Calculated properties

Crystal & Symmetry & System & Method & Mean atomic volume [Å³ per atom] & measured \\
\hline
theta-TaN & P-6m2 & - & AM05 & 10.6 & volume = 10.78 Å³/atom (diffraction) \\
ordered Cd$_{0.25}$Zn$_{0.75}$O & P3m1, no. 156 & - & PBE & 13.4 & - \\
InGaPAs & Pm & -1.2% biaxial strain in the (100) plane & optB88-vdW & 25.0 & - \\
CuSe & P6$_{3}$mc, no. 186 & - & vdW-DF-cx & 20.7 & CuSe (P63/mmc): volume = 19.31 Å³/atom (diffraction) \\
AlN$_{6}$Y$_{5}$ & P31m, no. 157 & - & PBEsol & 15.7 & - \\
Au$_{3}$RbSe$_{2}$ & P$\bar{3}$m1, no. 164 & - & r2SCAN & 29.8 & volume = 28.17 Å³/atom (diffraction) \\
O$_{6}$Tl$_{6}$W & R$\bar{3}$, no. 148 & - & PBE & 24.2 & - \\
fluorite-type PtAl2 & Fm-3m & - & PBE & 17.7 & volume = 17.20 Å³/atom (diffraction) \\